Ho2Co3Ge5 (C2/c) by DFT (PBE) => average volume per atom 16.2 Å3/atom
Y3Al2 (No. 136), -1.2% uniaxial strain along [001] by DFT (PBE) => unit cell dimension a 8.272 Å, unit cell dimension c 7.539 Å, density 4.129 g cm⁻³, ⟨d_NN⟩ 3.011 Å, d_min(Y–first shell) 3.065 Å, longest Y–X distance (X = first-shell neighbor) 3.928 Å; vs expt.: unstrained Y3Al2 (P42/mnm): a = 8.239, c = 7.648 Å; unstrained Y3Al2 (phase not stated): density = 4.101 g/cm³ (X-ray density)
Al3PAsSb (No. 156) by HSE06@PBE => calculated energy gap 1.18 eV
TlGaTeSe (No. 127) by DFT (PBE) (remark: doubtful: it includes the strain energy of another functional's geometry) => E_form -0.44 eV/atom
Ge3As4 (I-43d) by r2SCAN meta-GGA => average volume per atom 23.2 Å3/atom
Ba2PbSnO6 (No. 225) by MACE-MPA-0+D3(BJ) (machine-learned potential) => E_form -2.19 eV/atom
HfNiGeSi (No. 6), +2.4% biaxial strain in the (001) plane by DFT (PBEsol) => electronic DOS in a window of about ±0.2 eV centered on the Fermi energy 0.549 states/eV per atom, ⟨σ_∥⟩ (tension positive) 3.631 GPa
WMoSe2Te2 (No. 6) by DFT-LDA => electronic DOS in a window of about ±0.4 eV centered on the Fermi energy 0.309 states/eV per atom
Fe2Co3Ag3 (No. 99) by SevenNet-0 (machine-learned potential) (remark: without LO-TO splitting) => ω_max(Γ) 236 cm^-1
monoclinic Cr3Se4 by HSE06 hybrid DFT => net magnetic moment μ 1.43 μ_B/atom
senarmontite (antimony trioxide) by HSE06@PBE => calculated energy gap 4.05 eV; vs expt.: band gap = 4.2 eV (senarmontite)
In2ZrN2S2 (No. 187), at 8 GPa by DFT (PBE) => volume change -6.270 %